Calculated properties

HfSnS₃Se (P3m1) (-1.2% uniaxial strain parallel to [11̄00]) was studied in HSE06, where its calculated bandgap equals 1.10 eV.
Within GW (G0W0 from PBE), CuAu-ordered GaAlN₂ (P4̄m2) is found to have a calculated bandgap of 4.31 eV.
An isolated sheet of BiSb₃Se₆ (strained +1.5% along both in-plane axes) was studied in revPBE, where its calculated bandgap equals 0.49 eV.
Within PBE0@PBE, indium gallium telluride (In₃GaTe₄) (P3m1) is found to have a calculated bandgap of 1.25 eV.
magnesium beryllium nitride (MgBe₂N₂) (P3̄m1) was studied in GW (G0W0 from PBE), where its calculated bandgap equals 5.69 eV.
TiSiN2O (Cc) (-1% uniaxial strain along [001]) was studied in HSEsol, where its calculated bandgap equals 3.78 eV.
Within GW (G0W0 from PBE), AgTaO3 (Pm-3m) (+4.5% biaxial strain in the (001) plane) is found to have a calculated bandgap of 2.31 eV.
Experimentally, Ta2O5 (phase not stated) has a band gap of 3.9 eV. Within TPSS, Ta₂O₅ (ditantalum pentoxide) (I4/mmm) is found to have a calculated bandgap of 1.74 eV.
An isolated sheet of tungsten molybdenum sulfide (WMoS₄) (uniaxial ε = -1% along the shortest lattice translation) was studied in HSE06@PBE, where its calculated bandgap equals 2.42 eV.
YSc4N5 (I4/m) was studied in HSE06, where its calculated bandgap equals 0.99 eV.
Within r2SCAN, MgAg2 (Fd-3m) is found to have a calculated bandgap of 0.00 eV.
In experiments on Cs2SnBrI5 (alloy, Fm-3m), the optical gap is 1.38 eV (film, UV-vis-NIR absorption edge). Cs2SnBrI5 (I4mm) was studied in HSE06, where its calculated bandgap equals 0.86 eV.
Within LDA (VWN), AlMoCo₄ intermetallic (F4̄3m) is found to have a calculated bandgap of 0.00 eV.
niobium molybdenum sulfide (NbMo₃S₈) (P6̄m2) ((0001) biaxial strain, ε = -1.5%) was studied in LDA, where its calculated bandgap equals 0.00 eV.
lithium strontium gallium phosphide (LiSrGaP₂) (I4̄m2) (-2% uniaxial strain parallel to [110]) was studied in HSE06@PBE, where its calculated bandgap equals 1.45 eV.
Ga₄AlPAs₄ (Cm) ((001) biaxial strain, ε = +1.5%) was studied in PBEsol, where its calculated bandgap equals 0.72 eV.